First-principles data

[r2SCAN meta-GGA] iron aluminum boride (Fe₂AlB₂) (#127): volume per atom = 9 Å3/atom [experiment: Fe2AlB2 (Cmmm): volume = 9.28 Å³/atom (diffraction)]
[r2SCAN meta-GGA] potassium lanthanum telluride (KLaTe₄) (#125): ρ = 5.21 g/cc, energy relative to competing phases = -7 meV per atom
[DFT (PBE)] lanthanum platinum arsenide (LaPtAs) (#139): total magnetic moment per atom = 0.0 μB/atom
[r2SCAN meta-GGA] scheelite-type ScLiF₄: theoretical band gap = 7.0 eV
[HSE06 hybrid DFT] Ca2MgCdS4 (R-3m): theoretical band gap = 4.0 eV
[a learned potential, on a structure that the potential relaxed and DFT didn't] Sr₂SiSe₄ (#62): equilibrium volume V0 from ML force field relaxation only (no DFT relaxation) = 31.05 Å3/atom, formation energy from a machine-learning potential on its own relaxed structure without DFT relaxation = -1.595 eV/atom, MLP-predicted formation energy with respect to competing phases for a structure relaxed by the MLP only, without DFT = 32 meV per atom
[a study of an altermagnet's splitting in HSE06 (with r2SCAN's k-mesh correction)] NbReO4 (I41md) (remark: from a coarse k-mesh): mean altermagnetic spin-splitting energy calculated with the HSE06 hybrid functional = 0.244 eV
[DFT-LDA] Cu₂NiC₃N₃ (#36), compare: elements: DFT-LDA bandgap Eg = 0.00 eV
[rev-vdW-DF2] rock-salt AgBr (Fm-3m): formation enthalpy = -0.3 eV/atom [experiment: formation enthalpy = -100.37 kJ/mol (298 K)]
[r2SCAN meta-GGA] cesium cadmium scandium telluride (CsCdScTe₃) (#63): total magnetic moment per atom = 0.0 μB/atom
[r2SCAN+rVV10] thallium bismuth iodide (TlBiI₄) (#13): ρ = 5.97 g/cc, energy relative to competing phases = 40 meV per atom, atomization energy per atom = 2.34 eV/atom
[r2SCAN meta-GGA] TaPd₂ intermetallic (#71): shear modulus μ = 78 GPa, Young modulus = 210 GPa